RbTlI2 in P4/mmm by r2SCAN+rVV10 -> lowest exciton binding energy including phonon screening 0.0926 eV, radius aX of the lowest-lying exciton (lattice polarisation included) 11.4 Å, energy below which phonons contribute 90% of the ionic screening 14 meV, fraction of the lowest exciton's binding energy lost to lattice screening 44 %, direct exciton binding energy relative to the highest polar optical phonon energy 6.77
CaSmAlO4 in I4mm by r²SCAN -> density ρ 5.81 g/cm^3, ΔE vs. competing phases 7 meV per atom
LiNiO2 in I4_1/amd by r2SCAN+U -> cell volume per atom 8.2 A^3/atom
CrSiTe3 in R-3 by HSE -> calculated band gap Eg 0.92 eV [experiment: band gap 0.4 eV (layered rhombohedral R-3, single crystal, 300 K, UV-visible absorption)]
CdNiBr4 in R-3m by r2SCAN+rVV10, averaged at 300 K -> direction-averaged hole mass 2.43 m0
Mo2C in P-31m by r²SCAN -> net magnetization 0.00 μB/atom
NbSeCl in P-3m1 by r2SCAN+rVV10 -> cell volume per atom 20.9 A^3/atom
LaCuSe2 in P2_1/c by r2SCAN+rVV10 -> net magnetization 0.00 μB/atom